Simulation summary

Within DFT (r2SCAN), Ca$_{2}$MnPd$_{4}$As$_{3}$ (P-4m2, tetragonal) is found to have an intraband plasma frequency of 3.02 eV, an rms electron group velocity at E$_{F}$ of 3.70 ×10⁵ m/s, a λ × ρ$_{0}$ of 21.2 ×10⁻¹⁶ Ω m², a lowest Drude plasma frequency of 2.99 eV, a Drude plasma energy (maximum over directions) of 3.09 eV and a resistivity scaling figure of merit ρλ for the best axis of 20.8 ×10⁻¹⁶ Ω m². Within r2SCAN+U, Sr$_{2}$MnRhO$_{6}$ (I4/m, tetragonal) is found to have an intraband plasma frequency of 2.65 eV, an rms electron group velocity at E$_{F}$ of 2.87 ×10⁵ m/s, a λ × ρ$_{0}$ of 21.9 ×10⁻¹⁶ Ω m², a lowest Drude plasma frequency of 2.21 eV, a Drude plasma energy (maximum over directions) of 3.36 eV and a resistivity scaling figure of merit ρλ for the best axis of 16.0 ×10⁻¹⁶ Ω m². Ba$_{2}$Rh$_{2}$In (Immm, orthorhombic) was studied in DFT (r2SCAN), where its intraband plasma frequency equals 3.50 eV, its rms electron group velocity at E$_{F}$ equals 4.71 ×10⁵ m/s, its λ × ρ$_{0}$ equals 20.1 ×10⁻¹⁶ Ω m², its lowest Drude plasma frequency equals 2.32 eV, its Drude plasma energy (maximum over directions) equals 4.13 eV and its resistivity scaling figure of merit ρλ for the best axis equals 15.4 ×10⁻¹⁶ Ω m². Within DFT (r2SCAN), Au$_{4}$ZnSn (P2/m, monoclinic) is found to have an intraband plasma frequency of 6.97 eV, an rms electron group velocity at E$_{F}$ of 11.1 ×10⁵ m/s, a λ × ρ$_{0}$ of 11.9 ×10⁻¹⁶ Ω m², a lowest Drude plasma frequency of 6.73 eV, a Drude plasma energy (maximum over directions) of 7.20 eV and a resistivity scaling figure of merit ρλ for the best axis of 11.4 ×10⁻¹⁶ Ω m². Hf$_{2}$Ta$_{3}$Ga$_{4}$ (P2$_{1}$/c, monoclinic) was studied in DFT (r2SCAN), where its intraband plasma frequency equals 2.58 eV, its rms electron group velocity at E$_{F}$ equals 2.98 ×10⁵ m/s, its λ × ρ$_{0}$ equals 23.8 ×10⁻¹⁶ Ω m², its lowest Drude plasma frequency equals 2.35 eV, its Drude plasma energy (maximum over directions) equals 2.87 eV and its resistivity scaling figure of merit ρλ for the best axis equals 19.1 ×10⁻¹⁶ Ω m². ScHf2Zr7 (Immm) was studied in DFT (r2SCAN), where its intraband plasma frequency equals 2.98 eV, its rms electron group velocity at E$_{F}$ equals 2.92 ×10⁵ m/s, its λ × ρ$_{0}$ equals 17.8 ×10⁻¹⁶ Ω m², its lowest Drude plasma frequency equals 2.54 eV, its Drude plasma energy (maximum over directions) equals 3.22 eV and its resistivity scaling figure of merit ρλ for the best axis equals 14.5 ×10⁻¹⁶ Ω m². Zr5Cr (C2/m) was studied in DFT (r2SCAN), where its intraband plasma frequency equals 3.03 eV, its rms electron group velocity at E$_{F}$ equals 2.43 ×10⁵ m/s, its λ × ρ$_{0}$ equals 14.1 ×10⁻¹⁶ Ω m², its lowest Drude plasma frequency equals 2.32 eV, its Drude plasma energy (maximum over directions) equals 3.87 eV and its resistivity scaling figure of merit ρλ for the best axis equals 8.95 ×10⁻¹⁶ Ω m². Within DFT (r2SCAN), TaPd$_{6}$Sn (P4/mmm, tetragonal) is found to have an intraband plasma frequency of 3.05 eV, an rms electron group velocity at E$_{F}$ of 3.59 ×10⁵ m/s, a λ × ρ$_{0}$ of 21.1 ×10⁻¹⁶ Ω m², a lowest Drude plasma frequency of 3.04 eV, a Drude plasma energy (maximum over directions) of 3.08 eV and a resistivity scaling figure of merit ρλ for the best axis of 20.4 ×10⁻¹⁶ Ω m². PdCu$_{4}$Au$_{5}$ (P4/mmm, tetragonal) was studied in DFT (r2SCAN), where its intraband plasma frequency equals 6.87 eV, its rms electron group velocity at E$_{F}$ equals 9.82 ×10⁵ m/s, its λ × ρ$_{0}$ equals 10.8 ×10⁻¹⁶ Ω m², its lowest Drude plasma frequency equals 6.79 eV, its Drude plasma energy (maximum over directions) equals 7.03 eV and its resistivity scaling figure of merit ρλ for the best axis equals 10.2 ×10⁻¹⁶ Ω m². LiScMgPt (F-43m, cubic) was studied in DFT (r2SCAN), where its intraband plasma frequency equals 3.89 eV, its rms electron group velocity at E$_{F}$ equals 3.20 ×10⁵ m/s and its λ × ρ$_{0}$ equals 12.1 ×10⁻¹⁶ Ω m². Within DFT (r2SCAN), Au5Zn4In (P4/mmm) is found to have an intraband plasma frequency of 7.97 eV, an rms electron group velocity at E$_{F}$ of 13.1 ×10⁵ m/s, a λ × ρ$_{0}$ of 10.5 ×10⁻¹⁶ Ω m², a lowest Drude plasma frequency of 7.40 eV, a Drude plasma energy (maximum over directions) of 8.24 eV and a resistivity scaling figure of merit ρλ for the best axis of 10.0 ×10⁻¹⁶ Ω m². YPt$_{2}$CuAl (I-4m2, tetragonal) was studied in DFT (r2SCAN), where its intraband plasma frequency equals 5.16 eV, its rms electron group velocity at E$_{F}$ equals 6.77 ×10⁵ m/s, its λ × ρ$_{0}$ equals 13.0 ×10⁻¹⁶ Ω m², its lowest Drude plasma frequency equals 4.96 eV, its Drude plasma energy (maximum over directions) equals 5.26 eV and its resistivity scaling figure of merit ρλ for the best axis equals 12.3 ×10⁻¹⁶ Ω m². Within DFT (r2SCAN), LaIrPd$_{2}$Al$_{4}$ (R-3m, rhombohedral) is found to have an intraband plasma frequency of 4.12 eV, an rms electron group velocity at E$_{F}$ of 5.61 ×10⁵ m/s, a λ × ρ$_{0}$ of 16.9 ×10⁻¹⁶ Ω m², a lowest Drude plasma frequency of 2.97 eV, a Drude plasma energy (maximum over directions) of 4.59 eV and a resistivity scaling figure of merit ρλ for the best axis of 14.4 ×10⁻¹⁶ Ω m². Within r2SCAN+rVV10, Ca$_{3}$Ga$_{2}$Bi$_{4}$ (C2/c, monoclinic) is found to have an intraband plasma frequency of 0.28 eV, an rms electron group velocity at E$_{F}$ of 2.17 ×10⁵ m/s, a lowest Drude plasma frequency of 0.20 eV and a Drude plasma energy (maximum over directions) of 0.36 eV. LaAu$_{2}$Si$_{2}$ (I4/mmm, tetragonal) was studied in DFT (r2SCAN), where its intraband plasma frequency equals 4.85 eV, its rms electron group velocity at E$_{F}$ equals 8.16 ×10⁵ m/s, its λ × ρ$_{0}$ equals 17.5 ×10⁻¹⁶ Ω m², its lowest Drude plasma frequency equals 4.74 eV, its Drude plasma energy (maximum over directions) equals 4.90 eV and its resistivity scaling figure of merit ρλ for the best axis equals 16.3 ×10⁻¹⁶ Ω m². Pt$_{3}$In$_{2}$Sn$_{2}$ (C2/m, monoclinic) was studied in DFT (r2SCAN), where its intraband plasma frequency equals 5.26 eV, its rms electron group velocity at E$_{F}$ equals 8.15 ×10⁵ m/s, its λ × ρ$_{0}$ equals 15.1 ×10⁻¹⁶ Ω m², its lowest Drude plasma frequency equals 4.07 eV, its Drude plasma energy (maximum over directions) equals 6.22 eV and its resistivity scaling figure of merit ρλ for the best axis equals 11.3 ×10⁻¹⁶ Ω m². Within DFT (r2SCAN), Zr2CuGa3 (P63/mmc) is found to have an intraband plasma frequency of 3.18 eV, an rms electron group velocity at E$_{F}$ of 3.65 ×10⁵ m/s, a λ × ρ$_{0}$ of 18.7 ×10⁻¹⁶ Ω m², a lowest Drude plasma frequency of 2.87 eV, a Drude plasma energy (maximum over directions) of 3.73 eV and a resistivity scaling figure of merit ρλ for the best axis of 13.5 ×10⁻¹⁶ Ω m². Nb$_{3}$Ga$_{2}$ (P4/mbm, tetragonal) was studied in DFT (r2SCAN), where its intraband plasma frequency equals 3.71 eV, its rms electron group velocity at E$_{F}$ equals 4.90 ×10⁵ m/s, its λ × ρ$_{0}$ equals 18.2 ×10⁻¹⁶ Ω m², its lowest Drude plasma frequency equals 3.12 eV, its Drude plasma energy (maximum over directions) equals 4.68 eV and its resistivity scaling figure of merit ρλ for the best axis equals 11.6 ×10⁻¹⁶ Ω m². Within r2SCAN+rVV10, Ba$_{2}$CrS$_{3}$ (Pnma, orthorhombic) is found to have an intraband plasma frequency of 1.15 eV, an rms electron group velocity at E$_{F}$ of 1.75 ×10⁵ m/s, a λ × ρ$_{0}$ of 75.4 ×10⁻¹⁶ Ω m², a lowest Drude plasma frequency of 0.15 eV, a Drude plasma energy (maximum over directions) of 1.91 eV and a resistivity scaling figure of merit ρλ for the best axis of 28.2 ×10⁻¹⁶ Ω m². Within DFT (r2SCAN), RhIrPd2 (R3m) is found to have an intraband plasma frequency of 6.20 eV, an rms electron group velocity at E$_{F}$ of 4.41 ×10⁵ m/s, a λ × ρ$_{0}$ of 6.41 ×10⁻¹⁶ Ω m², a lowest Drude plasma frequency of 5.53 eV, a Drude plasma energy (maximum over directions) of 6.51 eV and a resistivity scaling figure of merit ρλ for the best axis of 5.71 ×10⁻¹⁶ Ω m². GdCu$_{2}$Ge$_{2}$ (I4/mmm, tetragonal) was studied in DFT (r2SCAN), where its intraband plasma frequency equals 4.51 eV, its rms electron group velocity at E$_{F}$ equals 7.38 ×10⁵ m/s, its λ × ρ$_{0}$ equals 18.8 ×10⁻¹⁶ Ω m², its lowest Drude plasma frequency equals 4.29 eV, its Drude plasma energy (maximum over directions) equals 4.61 eV and its resistivity scaling figure of merit ρλ for the best axis equals 18.1 ×10⁻¹⁶ Ω m². Measurements on it find a plasma energy of 3.34 eV (in the basal plane, 295 K, Drude-Lorentz fit of reflectivity). Within r2SCAN+rVV10, Ba$_{2}$Bi$_{3}$Sb$_{2}$ (C2/m, monoclinic) is found to have an intraband plasma frequency of 3.75 eV, an rms electron group velocity at E$_{F}$ of 6.95 ×10⁵ m/s, a λ × ρ$_{0}$ of 25.8 ×10⁻¹⁶ Ω m², a lowest Drude plasma frequency of 2.17 eV, a Drude plasma energy (maximum over directions) of 4.46 eV and a resistivity scaling figure of merit ρλ for the best axis of 19.4 ×10⁻¹⁶ Ω m². CuBi (Pmma) was studied in r2SCAN+rVV10, where its intraband plasma frequency equals 4.86 eV, its rms electron group velocity at E$_{F}$ equals 8.40 ×10⁵ m/s, its λ × ρ$_{0}$ equals 19.1 ×10⁻¹⁶ Ω m², its lowest Drude plasma frequency equals 2.08 eV, its Drude plasma energy (maximum over directions) equals 6.15 eV and its resistivity scaling figure of merit ρλ for the best axis equals 12.4 ×10⁻¹⁶ Ω m². Within DFT (r2SCAN), Sc$_{3}$MnGa$_{2}$ (Cmmm, orthorhombic) is found to have an intraband plasma frequency of 4.10 eV, an rms electron group velocity at E$_{F}$ of 4.17 ×10⁵ m/s, a λ × ρ$_{0}$ of 13.3 ×10⁻¹⁶ Ω m², a lowest Drude plasma frequency of 3.96 eV, a Drude plasma energy (maximum over directions) of 4.22 eV and a resistivity scaling figure of merit ρλ for the best axis of 12.3 ×10⁻¹⁶ Ω m². Within DFT (r2SCAN), Gd$_{2}$Ir$_{2}$Cu (Immm, orthorhombic) is found to have an intraband plasma frequency of 3.91 eV, an rms electron group velocity at E$_{F}$ of 4.66 ×10⁵ m/s, a λ × ρ$_{0}$ of 16.5 ×10⁻¹⁶ Ω m², a lowest Drude plasma frequency of 3.81 eV, a Drude plasma energy (maximum over directions) of 4.07 eV and a resistivity scaling figure of merit ρλ for the best axis of 14.5 ×10⁻¹⁶ Ω m². BaPd4Si4 (I4/m) was studied in DFT (r2SCAN), where its intraband plasma frequency equals 1.82 eV, its rms electron group velocity at E$_{F}$ equals 3.73 ×10⁵ m/s, its λ × ρ$_{0}$ equals 68.0 ×10⁻¹⁶ Ω m², its lowest Drude plasma frequency equals 1.53 eV, its Drude plasma energy (maximum over directions) equals 2.30 eV and its resistivity scaling figure of merit ρλ for the best axis equals 45.8 ×10⁻¹⁶ Ω m². Within DFT (r2SCAN), Sc2Pt2Al3Si (Cm) is found to have an intraband plasma frequency of 3.49 eV, an rms electron group velocity at E$_{F}$ of 5.59 ×10⁵ m/s, a λ × ρ$_{0}$ of 24.9 ×10⁻¹⁶ Ω m², a lowest Drude plasma frequency of 2.33 eV, a Drude plasma energy (maximum over directions) of 4.29 eV and a resistivity scaling figure of merit ρλ for the best axis of 16.9 ×10⁻¹⁶ Ω m². Within DFT (r2SCAN), Y3AuAl3 (C2/m) is found to have an intraband plasma frequency of 2.54 eV, an rms electron group velocity at E$_{F}$ of 3.04 ×10⁵ m/s, a λ × ρ$_{0}$ of 25.3 ×10⁻¹⁶ Ω m², a lowest Drude plasma frequency of 1.85 eV, a Drude plasma energy (maximum over directions) of 3.17 eV and a resistivity scaling figure of merit ρλ for the best axis of 17.6 ×10⁻¹⁶ Ω m². Within DFT (r2SCAN), CrPtZn$_{2}$ (Fm-3m, cubic) is found to have an intraband plasma frequency of 4.71 eV, an rms electron group velocity at E$_{F}$ of 7.51 ×10⁵ m/s and a λ × ρ$_{0}$ of 16.9 ×10⁻¹⁶ Ω m². PdPt$_{5}$B$_{3}$ (C2/m, monoclinic) was studied in DFT (r2SCAN), where its intraband plasma frequency equals 4.93 eV, its rms electron group velocity at E$_{F}$ equals 6.47 ×10⁵ m/s, its λ × ρ$_{0}$ equals 13.7 ×10⁻¹⁶ Ω m², its lowest Drude plasma frequency equals 3.17 eV, its Drude plasma energy (maximum over directions) equals 5.65 eV and its resistivity scaling figure of merit ρλ for the best axis equals 10.8 ×10⁻¹⁶ Ω m². Y$_{3}$RuIn (Fmmm, orthorhombic) was studied in DFT (r2SCAN), where its intraband plasma frequency equals 2.45 eV, its rms electron group velocity at E$_{F}$ equals 3.44 ×10⁵ m/s, its λ × ρ$_{0}$ equals 29.6 ×10⁻¹⁶ Ω m², its lowest Drude plasma frequency equals 2.36 eV, its Drude plasma energy (maximum over directions) equals 2.52 eV and its resistivity scaling figure of merit ρλ for the best axis equals 28.0 ×10⁻¹⁶ Ω m². GaSiP3 (Pnma) was studied in DFT (r2SCAN), where its intraband plasma frequency equals 0.39 eV, its rms electron group velocity at E$_{F}$ equals 2.10 ×10⁵ m/s, its λ × ρ$_{0}$ equals 726 ×10⁻¹⁶ Ω m², its lowest Drude plasma frequency equals 0.25 eV, its Drude plasma energy (maximum over directions) equals 0.45 eV and its resistivity scaling figure of merit ρλ for the best axis equals 547 ×10⁻¹⁶ Ω m².